Simulation summary

thortveitite-type manganous pyrophosphate by r2SCAN+U -> density 3.71 g/cm³, energy above competing phases -30 meV/atom; vs experiment: density 3.707 g/cm³
MnRhPdSb in F-43m by DFT (r2SCAN) -> net moment 1.09 μB/atom
Cs2CuP in Cmcm by hybrid DFT (HSE06) -> theoretical band gap 1.63 eV
alpha-MoSi2 in I4/mmm by DFT (r2SCAN) -> density 6.30 g/cm³, energy above competing phases -149 meV/atom, cohesive energy 5.46 eV/atom, states at Fermi level 0.07 per eV per atom; vs experiment: density 6.2 g/cm³ (ceramic, true density)
Li4Mo5O10 in C2 by r2SCAN+U -> net moment 0.11 μB/atom
Ti3PtO in I4/mcm by DFT (r2SCAN) -> largest atomic moment 0.28 μB, magnetisation 0.18 T, size of the spin polarisation at Fermi level 37 %, lead of parallel spins over the best other order 6 meV per magnetic atom
beta-magnesium dichloride by hybrid DFT (HSE06) -> theoretical band gap 6.86 eV; vs experiment: MgCl2 (R-3m): band gap 9.2 eV
indium(II) iodide in I4_1 by DFT-PBE -> energy of formation -0.52 eV/atom
Ti6BiSb in P-4m2, spin polarisation off by DFT-PBE -> volume 18.2 Å³/atom
Sr2Fe2O5 in Pmmm by r2SCAN+U (remark: the magnetic order is undecided) -> net moment 0.89 μB/atom
CaC2 in Immm by DFT (r2SCAN) -> volume 16.4 Å³/atom; vs experiment: CaC2 (P-1): volume 16.32 Å³/atom (diffraction)
FeAsSe in Pmn2_1, double counting: fixed, kelvin: 600 by PBEsol+DMFT at 600 K with a fixed double counting, paramagnetic -> paramagnet's gap by DMFT 0.0 eV, mass enhancement by DMFT 2.3, electronic heat capacity coefficient γ by DMFT, per formula unit 22.1 mJ/(mol K²), paramagnet's largest lasting local moment along one axis by DMFT 0.7 μB, largest instantaneous local moment along one axis by DMFT 1.81 μB; vs experiment: FeAsSe (P21/c): band gap 0.6 eV (Arrhenius slope of resistivity)
K2AgSb in Cmcm by DFT-PBE -> density 3.63 g/cm³, energy above competing phases -31 meV/atom, cohesive energy 2.16 eV/atom
CsTl3TiO4 in P1 by HSEsol -> volume 22.7 Å³/atom
tetragonal lithium indium oxide by hybrid DFT (HSE06) -> theoretical least direct gap 4.17 eV
Tl3AsS3 in R3c by r2SCAN+rVV10 -> density 6.72 g/cm³, energy above competing phases 22 meV/atom, cohesive energy 3.14 eV/atom; vs experiment: Tl3AsS3 (ellisite, R3m): density 7.18 g/cm³ (calculated from X-ray cell)
Rb2NiCl6 in Fm-3m by DFT (r2SCAN) -> density 3.10 g/cm³, energy above competing phases -4 meV/atom, cohesive energy 2.97 eV/atom
K2Ni(CO3)2 in C2/m by DFT-PBE -> density 2.44 g/cm³, energy above competing phases -43 meV/atom, cohesive energy 5.26 eV/atom
Li5BiS4 in P2/c by r2SCAN+rVV10 -> volume 17.9 Å³/atom
TiTaCo2 in Fm-3m by DFT-PBE -> density 10.34 g/cm³, energy above competing phases 69 meV/atom, cohesive energy 6.13 eV/atom, states at Fermi level 0.94 per eV per atom
yttrium chromate(V) in I4_1/amd by hybrid DFT (HSE06) -> band gap by HSE06 1.98 eV
CsAc2CuSe4 in Cmcm, share: 17 by r2SCAN0 with 17% exact exchange -> band gap by r2SCAN0 with 17% exact exchange 2.41 eV
MoKrI3 in P-31m by r2SCAN+rVV10 -> volume 42.5 Å³/atom
Lu2Be4O in P-6m2 by DFT (r2SCAN) -> shear modulus 63.7 GPa, Young's modulus 157 GPa